CoIrCl₆ (F222, orthorhombic); r2SCAN+rVV10; energy of formation: -0.83 eV per atom
AcRh (Pm3̄m, cubic); DFT-PBE; energy of formation: -0.50 eV per atom
4H polytype of SiC containing 10^20.45 Al dopant atoms/cm³ after growth at 2030 °C in a 10^−1 bar hydrogen ambient with anion share 1; our DFT code (r2SCAN) (remark: hydrogen from H2 or its compound with the anion, whichever gives it the lower chemical potential); log10 of the holes per cm³: 20.45; acceptor level: 0.160 eV; log10 of the solubility per cm³: 20.50; supersaturation: -0.0476 eV
Rb2PtBr4 (P4/mmm); r2SCAN+rVV10; volume: 35.8 Å³ per atom
Ruddlesden-Popper Sr₂MnO₄; r2SCAN+U; computed least direct gap: 1.22 eV
LaMg2Ir3 (P6/mmm); DFT-PBE; net moment: 0.00 μB per atom
W2MoReC4 (Pmm2), (001) surface; RPBE (remark: on the WRe side of (001), nearest to Re and W); barrier to splitting gaseous N2 in RPBE: 0.45 eV; barrier to splitting adsorbed N2 in RPBE: 0.95 eV; transition-state energy for splitting N2 in RPBE: 0.45 eV; energy of N2's fragments side by side in RPBE: -0.28 eV
Cs₂LiAlCl₆ (Fm3̄m, cubic); r2SCAN+rVV10; net moment: 0.00 μB per atom
RePt3B (P-3m1); DFT (r2SCAN); density: 19.40 g/cm³; energy above competing phases: 93 meV/atom; cohesive energy: 6.32 eV/atom
Mg₃TeO₆(112̄0) slab (R3̄, rhombohedral); DFT (r2SCAN); ionization potential: 5.78 eV
Ti₃B₆H (P31m, trigonal); DFT (r2SCAN); net moment: 0.00 μB per atom
BaIr₂B₂H(001) slab (I4mm, tetragonal), another cut; DFT (r2SCAN); surface energy: 0.91 J/m²
Sr₃AlO₄F (I4/mcm, tetragonal); r2SCAN+rVV10; net moment: 0.00 μB per atom
Li₄Re₄O₈BrF₁₅ (Pm, monoclinic); r2SCAN+rVV10; volume: 13.3 Å³ per atom
HfSeS (F4̄3m, cubic); hybrid DFT (HSE06); computed least direct gap: 0.99 eV
half-Heusler LiAuSb; DFT (r2SCAN); density: 8.54 g/cm³; energy above competing phases: -90 meV/atom; cohesive energy: 3.02 eV/atom; states at Fermi level: 0.37 per eV per atom
diamond (111) terminated with ⅓ ML each of F, NH₂ and OLi; VASP (HSE06); electron affinity: -2.94 eV
Tl₂ZnO₂Cl₄ (C2/m, monoclinic); r2SCAN+rVV10; net moment: 0.00 μB per atom
ZnHTe (P3m1, trigonal); DFT (r2SCAN); density: 5.38 g/cm³; energy above competing phases: 83 meV/atom; cohesive energy: 2.32 eV/atom
B-doped Si (1×10¹⁵ cm⁻³) at +0.5% strain; VASP (PBEsol) (remark: the next with an even envelope); splitting to the next level: 25.5 meV
Si: the Si(001) surface with 1 C and 2 O added, structure 8f7f2d; our DFT code (PBEsol); energy from the start: -0.26 eV
LaSF (P4/nmm, tetragonal); DFT (r2SCAN); volume: 19.1 Å³ per atom [expt.: volume 19.09 Å³/atom (diffraction)]
Li₄Si₂S₃ (P3̄m1, trigonal); DFT (r2SCAN); volume: 17.5 Å³ per atom
TmIr2P2 (P4/nmm), (112) surface; RPBE; adsorption energy of N by RPBE: 0.37 eV